Q: What does a learned potential, on a structure that the potential relaxed and DFT didn't give for orthorhombic Zr₂Sc₃Ge₄Te (Pmmn, No. 59)?
A: The volume of the MLFF-optimized structure without DFT optimization is 19.80 Å³/atom, the formation energy from a machine-learning potential on its own relaxed structure without DFT relaxation is -0.940 eV atom⁻¹ and the ML-potential decomposition energy (negative if stable, structure relaxed by the potential and not by DFT) is 36 meV atom⁻¹.

Task: estimate the DFT-PBEsol result for Ti3VC3N (I4132).
Answer: magnetization M 0.00 μB/atom

Q: What does DD-RSH-CAM with spin-orbit coupling give for monoclinic BaSi₅PN₉ (Cm, No. 8)?
A: The calculated DD-RSH-CAM minimum direct gap minus fundamental gap is 0.26 eV.

Q: What does BEEF-vdW, on RPBE's structures give for the (112) face of tetragonal Cd₂PdMg (I4/mmm, No. 139) (slab: large)?
A: The ΔE_ads of H* (DFT, BEEF-vdW) is 0.19 eV, the CO adsorption energy (BEEF-vdW) is -0.61 eV and the BEEF-vdW adsorption energy of H relative to that of CO is 0.80 eV.

Task: estimate the r²SCAN+rVV10 result for chalcopyrite CuInSe2 (I-42d).
Answer: bulk modulus K 65 GPa
In the lab, it shows a bulk modulus of 53.6 GPa (chalcopyrite).

Q: What does DFT-r2SCAN give for the (001) face of orthorhombic RhRu₂Ge₃ (P2₁2₁2₁, No. 19)?
A: The specific surface energy is 1.45 J/m².

Task: estimate the DFT-r2SCAN result for rhombohedral Ba₂₅Ra₇O₃₂ (R3̄m, No. 166).
Answer: donor level depth E_C − E_D (hydrogenic model) 3.0 meV, donor Bohr radius 36.0 Å and static dielectric constant for point-charge screening 67.7

Q: What does DFT-r2SCAN give for Ni5PtO8 (P4332)?
A: The E_f is -1.03 eV atom⁻¹.

Q: What does DFT-r2SCAN give for the (001) face of tetragonal Pt₅PaSi (P4/mmm, No. 123)?
A: The specific surface energy is 1.38 J/m².

Task: estimate the RPBE result for the (0001) face of trigonal Ta₃NaN₄ (P3̄m1, No. 164) (slab: large).
Answer: E_ads(O) from RPBE -1.57 eV

Task: estimate the r²SCAN+U result for Ca4Fe14O25 (C2).
Answer: magnetization M 0.47 μB/atom

Task: estimate the DFT-HSE06 result for monoclinic CrCuP₂Se₆ (C2, No. 5).
Answer: calculated smallest direct band-gap energy E_g,dir 1.57 eV

Q: What does DD-r²SCANH with spin-orbit coupling give for tetragonal InAgTlLiSe₄ (I4̄, No. 82)?
A: The smallest vertical gap relative to the band gap E_g, both from DD-r2SCANH is 0.00 eV.

Task: estimate the DFT-r2SCAN result for the (0001) face of rhombohedral Ti₈Si₃N₁₀ (R3m, No. 160).
Answer: work function 5.14 eV

Q: What does DFT-r2SCAN give for Cs2NaAcH6 (Fm-3m)?
A: The V/N is 22.5 Å³/atom.

Q: What does DFT-HSE06 give for Th3N4 (I-43d)?
A: The V/N is 15.7 Å³/atom.
Experiment gives Th3N4 (R-3m) a volume of 16.96 Å³/atom (diffraction).

Q: What does DFT-r2SCAN give for monoclinic Cu₄₉Ni₂Ge₆ (C2/m, No. 12)?
A: The density ρ is 9.09 g/cm^3, the energy relative to the most stable decomposition products is 17 meV atom⁻¹, the E_coh is 3.92 eV atom⁻¹ and the density of states at the Fermi energy is 0.32 per eV per atom.

Task: estimate the DFT (LDA) result for monoclinic HgPd₅ (Cm, No. 8).
Answer: density ρ 13.64 g/cm^3, energy relative to the most stable decomposition products 17 meV atom⁻¹ and density of states at the Fermi energy 1.46 per eV per atom

Task: estimate the DFT-HSE06 result for orthorhombic Mo₃Sc₂O₁₂.
Answer: calculated smallest direct band-gap energy E_g,dir 5.24 eV and calculated band-gap energy (incl. SOC) 5.14 eV

Task: estimate the DFT-r2SCAN result for monoclinic SnK₂Cl₄ (Cc, No. 9).
Answer: V/N 29.5 Å³/atom

Q: What does DD-RSH-CAM with spin-orbit coupling give for orthorhombic ordered In₀.₇₅Ga₀.₂₅N (Pmn2₁, No. 31)?
A: The calculated band-gap energy is 1.12 eV.

Task: estimate the DFT-HSE06 result for monoclinic Mg₃YSrLiN₄ (P2₁/m, No. 11).
Answer: calculated smallest direct band-gap energy E_g,dir 2.97 eV and calculated band-gap energy (incl. SOC) 2.94 eV

Task: estimate the DFT-r2SCAN result for the (101̄0) face of hexagonal HgCa₂₇C₂₇Se₈ (P6̄m2, No. 187).
Answer: specific surface energy 0.68 J/m²

Q: What does DFT-HSE06 give for Ca8Ta16O31 (Pm)?
A: The calculated band-gap energy (incl. SOC) is 1.69 eV.

Task: estimate the r²SCAN+U result for triclinic W₁₂BeY₁₁O₄₈ (P1, No. 1).
Answer: V/N 12.8 Å³/atom

Q: What does DFT-r2SCAN give for tetragonal ordered Ba₀.₈₇₅Ca₀.₁₂₅O₂ (I4/mmm, No. 139)?
A: The density ρ is 5.41 g/cm^3, the energy relative to the most stable decomposition products is 37 meV atom⁻¹ and the E_coh is 4.63 eV atom⁻¹.

Task: estimate the r²SCAN+U+rVV10 result for triclinic CuLiO₂ (P1̄, No. 2).
Answer: shear modulus G 33 GPa and Young's modulus E 86 GPa

Q: What does r²SCAN+rVV10 give for monoclinic VLiO₂ (Cm, No. 8) (remark: the magnetic order is undecided)?
A: The largest atomic magnetic moment is 0.71 μ_B and the volume magnetization μ_0M is 0.00 T.

Q: What does a search for hops corrected in HSE06 (with a learned potential, which alone relaxed some or all structures) give for tetragonal YCa₂LiO₄ (I4₁/amd, No. 141) (ion: Cu, by: interstitial, directions: 1)?
A: The E_m (Cu_i, lowest-barrier path, HSE06) is 3.65 eV.

Task: estimate the DFT-r2SCAN result for Bi2NiGeO6 (R3).
Answer: shear modulus G 53 GPa and Young's modulus E 139 GPa

Task: estimate the DFT-r2SCAN result for Ta6W5Pb2 (I4/mmm).
Answer: magnetization M 0.00 μB/atom

Q: What does DFT-r2SCAN give for tetragonal Al₁₀Sr₃Si₂ (I4/mmm, No. 139)?
A: The bulk modulus K is 60 GPa.